DFT results

According to DFT-r2SCAN, TaNb2Au2C2 (R-3m) has a calculated VBM–CBM gap of 0.00 eV.

According to r²SCAN+rVV10, K3Mn2H2F5 (#71) has a calculated VBM–CBM gap of 3.03 eV.

According to DFT-HSE06, Al7Te8I5 (#1) has a calculated VBM–CBM gap of 2.70 eV.

At the DFT-HSE06 level, NaLiAc2O2Te2 (#129) shows a calculated VBM–CBM gap of 3.03 eV.

At the HSEsol level, K24Bi7AuCl48 (#2) shows a calculated VBM–CBM gap of 2.00 eV.

At the DFT-r2SCAN level, TaMo3N6 (#193) shows a calculated VBM–CBM gap of 0.00 eV.

At the DFT-HSE06 level, BeZr6Cl12 (R-3) shows a calculated VBM–CBM gap of 1.66 eV.

At the DFT-HSE06 level, Mg2CdB30C6N24 (#147) shows a calculated VBM–CBM gap of 1.84 eV.

According to DFT-PBEsol, MnNb2O3 (#123) has a calculated VBM–CBM gap of 0.00 eV.

At the DFT-r2SCAN level, KBa6TaSi6F42 (#148) shows a calculated VBM–CBM gap of 5.40 eV.

At the DFT-HSE06 level, MgVSi2O6 (C2/c) shows a calculated VBM–CBM gap of 3.36 eV.

According to r²SCANh, LiLa7Ta7IO32 (#1) has a calculated VBM–CBM gap of 4.32 eV.

In the lab, LaGaO3 (Pnma) shows a band gap of 4.4 eV. According to DFT-HSE06, orthorhombic LaGaO3 has a calculated VBM–CBM gap of 5.38 eV.

According to DD-r²SCANH with spin-orbit coupling, ZnBe3Te4 (#186) has a calculated VBM–CBM gap of 2.50 eV.

According to DFT-HSE06, YCuP2S6 (#4) has a calculated VBM–CBM gap of 3.33 eV.

At the r²SCAN+rVV10 level, Sr2Pb4(OH)2S5 (#166) shows a calculated VBM–CBM gap of 1.11 eV.

According to DFT-r2SCAN, NiPt2Cu (#166) has a calculated VBM–CBM gap of 0.00 eV.

At the DFT-r2SCAN level, Sr5NiPd2Zn2 (#36) shows a calculated VBM–CBM gap of 0.00 eV.

According to r²SCAN+rVV10, Mg3In2AlP3Se3 (Pmn21) has a calculated VBM–CBM gap of 2.25 eV.

According to DFT-HSE06, KSr3N8 (P4/mmm) has a calculated VBM–CBM gap of 0.00 eV.

At the DFT-HSE06 level, MgZnZrSiN4 (#7) shows a calculated VBM–CBM gap of 4.11 eV.

In experiments on Cu2O (Pn-3m), the band gap is 2.0 eV (cuprite). At the DFT-HSE06 level, Cu2O (#224) shows a calculated VBM–CBM gap of 2.03 eV.

According to HSE06+D3, LuYO3 (R-3) has a calculated VBM–CBM gap of 6.06 eV.

When CdSe (phase not stated) is measured, the band gap is 1.74 eV (bulk material). At the DD-r²SCANH with spin-orbit coupling level, CdSe (Pa-3) shows a calculated VBM–CBM gap of 0.93 eV.

According to DFT-HSE06, K2Ba3Hf2O5ClF5 (P4/nmm) has a calculated VBM–CBM gap of 4.71 eV.

According to DFT-r2SCAN, Ti4Ta3GaAlC6 (#10) has a calculated VBM–CBM gap of 0.00 eV.

According to DFT-HSE06, SnGe3 (#122) has a calculated VBM–CBM gap of 0.22 eV.

At the DFT-HSE06 level, W2Se3S (#194) shows a calculated VBM–CBM gap of 1.49 eV.

According to r²SCANh, Ti5Sn17O38(AsO6)(AsO4) (#5) has a calculated VBM–CBM gap of 2.12 eV.

At the DFT-r2SCAN level, Ba6CaI2F12 (#174) shows a calculated VBM–CBM gap of 5.23 eV.

At the DFT-r2SCAN level, TaMoS3 (#182) shows a calculated VBM–CBM gap of 0.19 eV.

According to DFT-HSE06, Lu3V8SiO24 (#1) has a calculated VBM–CBM gap of 2.38 eV.